Simulation summary

formula, space group, case, method, remark, calculated band-gap energy [eV], measured
CsLiZnS2, No. 119, -, HSE, -, 3.7, -
Y2Cr2Si3, No. 12, -, HSEsol, -, 0.0, -
SrAg4Sb4, No. 87, -, HSE, -, 0.0, -
chlorogermane (GeH3Cl), No. 36, -, HSE06+D3, -, 6.1, -
Au4Sn2BiSb, No. 22, -, DFT-LDA, -, 0.0, -
ZnSnGePAs, No. 1, (001) plane strained biaxially by +2%, r²SCAN, -, 0.3, -
C4H10O, No. 1, at 3 GPa, optB88-vdW, -, 6.3, -
orthorhombic perovskite calcium zirconate, -, at 4 GPa, GW (G0W0 from HSE06), -, 6.4, -
VSTe, No. 24, -, revTPSS, -, 0.0, -
TaPtSe4, P-3m1, P-3m1 order with 0% unlike pairs, HSE06+D3(BJ), -, 0.0, -
PdCoO2 delafossite, -, sheared by +1.2% between the [1-100] and [0001] axes, N12, -, 0.0, "unstrained PdCoO2 (delafossite, R-3m): band gap 0 eV (metallic, no gap)"
Ti2MoGe2, No. 127, -, HSE, -, 0.0, -
ZrTi2PtSi4, No. 6, (001) plane strained biaxially by +1.6%, HSE, -, 0.0, -
Hg4AgAl3, No. 123, -, vdW-DF3-opt1, -, 0.0, -
Ag2ZnGeSe2Te2, No. 5, lattice fixed to that of Ag2ZnSiSe2Te2, BEEF-vdW, doubtful: the gap is so narrow that the bands may be crossed or inverted, 0.0, -
HfZrTi2Te8, P2/m, -2.25% uniaxial strain along [100], HSE06+D3(BJ), -, 0.0, -